r2SCAN meta-GGA run on TiGeSi (C2/c) finished: density of states within about 0.2 eV of the Fermi level = 0.336 states/eV per atom
DFT (PBEsol) run on polar orthorhombic HfO₂ (Pca2₁, no. 29) finished: mean electronic relative permittivity = 4.962 [measured: HfO2 (phase not stated): electronic permittivity = 4 (refractive index squared)]
RPBE run on Cd3 Ga2 Pt3 (Pmm2, no. 25), at 4 GPa finished: density of states within about 0.2 eV of the Fermi level = 0.326 states/eV per atom
DFT (PBE) run on PtFe (Pm-3m) (remark: not the ground state) finished: volume = 14.3 Å³ per atom [measured: PtFe (P4/mmm): volume = 13.80 Å³/atom (diffraction)]
DFT (PBEsol) run on Ge1 N4 Si2 (Pm, no. 6), at 10 GPa finished: lattice constant a = 7.632 Å, lattice constant b = 2.930 Å, lattice constant c = 7.660 Å, density = 4.125 g/cm³, mean distance to the nearest neighbour = 1.733 Å
MACE-MPA-0 (machine-learned potential) run on MgIn2GeO6 (P-6m2) finished: bulk modulus = 139 GPa
MACE-MPA-0 (machine-learned potential) run on W2SeO9 (P4/mmm), at 3 GPa finished: volume = 13.7 Å³ per atom
DFT (PBE) run on TiSiC2 (P63mc) (remark: without LO-TO splitting) finished: top optical phonon = 782 cm⁻¹
DFT (PBE) run on Cu3Au-type Pt₃Mn, spins ferromagnetic finished: net moment = 1.09 μB per atom [measured: Pt3Mn (Cu3Au type, Pm-3m): saturation moment per atom = 1.03 μB (77 K)]
DFT (PBE) run on O4 Si1 Ti1 (P2₁, no. 4) finished: theoretical band gap = 4.04 eV
DFT (PBEsol) run on Mo1 O5 V1 (I4mm, no. 107), at 5 GPa finished: lattice constant a = 5.038 Å, lattice constant c = 8.649 Å, density = 3.432 g/cm³, mean distance to the nearest neighbour = 1.783 Å, mean distance from the V site to its 5 nearest neighbours = 1.789 Å
PET-OMat-S (machine-learned potential) run on Ge1 Hf2 O6 (C222, no. 21), +1.5% biaxial strain in the (100) plane, other dimensions held finished: energy relative to the unstrained cell = 5.179 meV/atom, mean in-plane stress, positive in tension = 2.454 GPa
PET-OMat-S (machine-learned potential) run on C4 Si3 Ta1 (P3m1, no. 156), -0.8% uniaxial strain along [11-20] finished: energy relative to the unstrained cell = 0.852 meV/atom, uniaxial stress, positive in tension = -3.079 GPa
GFN1-xTB (tight binding) run on alpha-Sn (Fd3̄m, no. 227) finished: volume = 34.4 Å³ per atom [measured: volume = 34.19 Å³/atom (diffraction)]
DFT-LDA run on N2 Nb1 Ru1 (R3̄m, no. 166), on the lattice of CrNbN2 finished: mean distance to the nearest neighbour = 2.077 Å, mean distance from the Ru site to its 6 nearest neighbours = 2.057 Å
SevenNet-l3i5 (machine-learned potential) run on La1 O6 Pb1 Sn2 (R32, no. 155) finished: energy of formation = -1.85 eV per atom
DFT (PBEsol) run on Au4 Ga1 La2 Sb1 (R3̄m, no. 166), -1.2% biaxial strain in the (10-10) plane finished: theoretical band gap = 0.00 eV
PBE+U run on Hf1 O6 Pb2 Ti1 (P4mm, no. 99) finished: mean electron mass = 0.32 electron masses
DFT-LDA run on Zr3CN (R3c), +2.4% biaxial strain in the (0001) plane finished: theoretical band gap = 0.00 eV
r2SCAN meta-GGA run on Bi1 Li2 Nb1 O6 (R3, no. 146), on the lattice of Li2TaNbO6 finished: theoretical smallest direct gap = 2.309 eV
PBE+D3(BJ) run on InGaS2 (P63mc) finished: mean electron mass = 0.16 electron masses
DFT (PBEsol) run on Ni1 W1 (P4/mmm, no. 123), +0.8% biaxial strain in the (001) plane finished: density of states within about 0.2 eV of the Fermi level = 0.871 states/eV per atom, mean Fermi velocity = 4.239 10⁵ m/s, energy relative to the unstrained cell = 2.026 meV/atom, mean in-plane stress, positive in tension = 3.336 GPa
DFT (PBE) run on SnSi3C2Ge2 (Cm), +1% biaxial strain in the (010) plane, other dimensions held finished: mean distance to the nearest neighbour = 2.099 Å, shortest distance from Ge to its first shell of neighbours = 2.516 Å, longest distance from Ge to its first shell of neighbours = 3.057 Å
DFT (PBEsol) run on Cr1 Na2 O4 (Cmcm, no. 63) finished: energy of formation = -1.97 eV per atom [measured: formation enthalpy = -319.8 kcal/mol (298 K)]